Calculated properties

PtAsF (P3m1); rev-vdW-DF2; heat of formation: -0.8 eV/atom
TiO₂ (P3₁21); DFT-PBEsol; heat of formation: -3.0 eV/atom; vs lab value: TiO2 (phase not stated): formation enthalpy -939.7 kJ/mol (298.15 K)
Ti₃CN₂ (Immm); DFT-PBEsol; heat of formation: -1.6 eV/atom
In₂Al₃As₅ (C2); PBE+D3(BJ) (remark: doubtful: it includes the strain energy of another functional's geometry); heat of formation: -0.3 eV/atom
Al₂PSb (R3m); PET-MAD-S 1.6 (machine-learned potential); heat of formation: -0.4 eV/atom
Sn2GeSe6 (C2/m), sheet, 1 layer; PBE+D3(BJ); heat of formation: -0.2 eV/atom
GeSeS (I2₁2₁2₁); DFT-PBE (remark: doubtful: it includes the strain energy of another functional's geometry); heat of formation: -0.3 eV/atom
MnFePdNiPt4 (Amm2); MACE-MPA-0 (machine-learned potential); heat of formation: -0.3 eV/atom
Pt₅S₃Se₇ (P3m1); rev-vdW-DF2; heat of formation: -0.4 eV/atom
SnGeTi₂O₈ (P3); DFT (r2SCAN); heat of formation: -2.4 eV/atom
Mg6CdZnO8 (P2/m); DFT (LDA); heat of formation: -2.4 eV/atom
Mo₄S₃TeSe₄ (Pm); rev-vdW-DF2; heat of formation: -0.7 eV/atom
CsRb₇O₄ (R3m); rVV10 (remark: doubtful: it includes the strain energy of another functional's geometry); heat of formation: -1.1 eV/atom
chalcopyrite MgSiP₂; r2SCAN+rVV10; heat of formation: -0.5 eV/atom
Ge₂Sb₄SeTe₇ (Cm), sheet, 1 ML; r2SCAN+rVV10; heat of formation: -0.1 eV/atom
Ge₄S₂SeTe (Pm); DFT (LDA) (remark: doubtful: it includes the strain energy of another functional's geometry); heat of formation: -0.2 eV/atom
Mg₂Y₄GeSb₃ (Amm2); r2SCAN+rVV10 (remark: doubtful: it includes the strain energy of another functional's geometry); heat of formation: -0.9 eV/atom
Zr₃InN₄ (Pm3̄m); PET-MAD-S 1.6 (machine-learned potential); heat of formation: -1.4 eV/atom
Pt₂GeSi (P2₁/m); AM05 (remark: doubtful: it includes the strain energy of another functional's geometry); heat of formation: -0.6 eV/atom
ScYO₃ (Cm); DFT (r2SCAN); heat of formation: -3.7 eV/atom
CoRu₃Si₈ (Pm3̄m); DFT-PBEsol (remark: doubtful: it includes the strain energy of another functional's geometry); heat of formation: -0.4 eV/atom
Mg₈ZnCdO₁₀ (C2/m); SevenNet-0+D3(BJ) (machine-learned potential); heat of formation: -2.5 eV/atom
Re₂SiGe (P2₁); PET-OMAD-S (machine-learned potential); heat of formation: -0.1 eV/atom
C49 TiSi2 (Cmcm); DFT-PBEsol (remark: doubtful: it includes the strain energy of another functional's geometry); heat of formation: -0.7 eV/atom; vs lab value: TiSi2 (Fddd): formation enthalpy -170 kJ/mol (give or take 0.029, by high-temperature calorimetry)
2H-VS₂, sheet, 1 ML; PBE+D3(BJ); heat of formation: -0.9 eV/atom
ThHg₂ (P6₃/mmc); PET-OMat-S (machine-learned potential); heat of formation: -0.3 eV/atom
Mg₃Pt₂Al (Fd3̄m); revTPSS (remark: doubtful: it includes the strain energy of another functional's geometry); heat of formation: -0.7 eV/atom
Ti₂N₂O (Cc); MACE-MPA-0 (machine-learned potential); heat of formation: -1.9 eV/atom
Li₆AsPO₈ (Pm); LAK (remark: doubtful: it includes the strain energy of another functional's geometry); heat of formation: -2.4 eV/atom
InGaSSe (R3m), sheet, 1 ML; PBEsol+D3(BJ); heat of formation: -0.4 eV/atom
Sb₂AsNF (C2/m); DFT (r2SCAN) (remark: doubtful: it includes the strain energy of another functional's geometry); heat of formation: -0.4 eV/atom
In₂SeS (R3m), sheet, 1 ML; rVV10; heat of formation: -0.5 eV/atom